## Zr₆PtZn in Pm3̄
DFT (r2SCAN) results
calculated bandgap energy: 0.00 eV

## Cu2AuZn3 in P4/mmm, on the lattice of Pt2AuZn3
hybrid DFT (HSE06) results
electronic DOS in a window of about ±0.2 eV centered on the Fermi energy: 0.230 states/eV per atom

## RhNiCuSi in F4̄3m
DFT (PBEsol) results
heat of formation: -0.45 eV per atom

## CoRh2Ni in I-4m2, on the lattice of CoRh2Pt
SevenNet-l3i5 (machine-learned potential) results
remark: without LO-TO splitting
highest optical phonon frequency at Γ: 181 cm⁻¹

## AgInSnSe4 in I-4
SCAN+rVV10 results
average volume per atom: 27.7 Å³/atom

## AuAs in Cmcm, at the lattice parameters of AuSb
PET-OMAD-S (machine-learned potential) results
remark: doubtful: it relaxed to a cell whose proportions differ from the given one's by over 8%; without LO-TO splitting
highest optical phonon frequency at Γ: 179 cm⁻¹

## Ti₂CuAs₄ in P4̄m2
DFT (r2SCAN) results
average volume per atom: 16.9 Å³/atom

## TiCoAl₂ in P4/mmm
DFT (r2SCAN) results
magnetization M: 0.43 μB per atom

## ZrSi₂ (zirconium disilicide) in P2₁/m
PET-MAD-S 1.6 (machine-learned potential) results
average volume per atom: 16.7 Å³/atom
experimental value: ZrSi2 (Cmcm): volume 16.79 Å³/atom (diffraction)

## PtAu2Cu9 in P-3m1
DFT (PBEsol) results
bulk modulus K: 181 GPa

## Ru2Ir3Ag in P4/mmm
DFT (PBEsol) results
minimum optical phonon frequency ω_min at the Γ point (imaginary modes negative): 74.92 cm⁻¹

## Nb4Mo in I4/m, +0.5% biaxial strain in the (001) plane
PET-OMAD-S (machine-learned potential) results
strain energy: 0.666 meV per atom
average in-plane stress (tensile positive): 1.246 GPa